DFT results

Calculations on UAsTe (space group #139) with N12-SX yield a net magnetic moment μ of 0.68 μB per atom. Experiment gives it a saturation moment per atom of 0.43 μB (magnetization).
With PBEsol+DMFT, we obtain for RuCoNi2 (space group #44) a largest screened d-shell local moment in the paramagnetic phase of 0.778 μ_B, a max. d-shell μ_inst of 1.624 μ_B and a quasiparticle mass enhancement 1/Z of 1.968.
Calculations on Al3GaO4 (space group #5) with LDA yield an orientationally averaged effective hole mass (harmonic average) of 1.158 mₑ.
Calculations on BaSr2O3 (space group #15) with r²SCAN+D4 yield a ΔHf of -2.92 eV/atom.
Calculations on Ga3AlPAs3 (space group #156) (biaxially strained by +2% in the (10-10) plane, cell otherwise fixed) with GGA-PBEsol yield an electron band mass of 0.05 mₑ.
With optPBE-vdW, we obtain for GdMn2Si2 (space group #139) (+1.6% isotropic strain within the (001) plane) an electronic DOS in a window of about ±0.2 eV centered on the Fermi energy of 0.600 states/eV per atom, a spin polarization near EF of -23.99 %, a maximum spin magnetic moment on a single atom of 6.745 μ_B, a total energy per atom referenced to zero strain of 5.145 meV per atom and an average of the two in-plane principal stresses (tension taken as positive) of 3.317 GPa.
Calculations on PbHgSSe (space group #10) with rSCAN yield a calculated bandgap energy of 0.00 eV.
With r²SCAN, we obtain for Hf8Ni (space group #139) (keeping the Ta8Ni lattice) a mean NN distance of 2.760 angstrom and a mean bond length between the Hf site and its 14 nearest neighbours of 3.013 angstrom.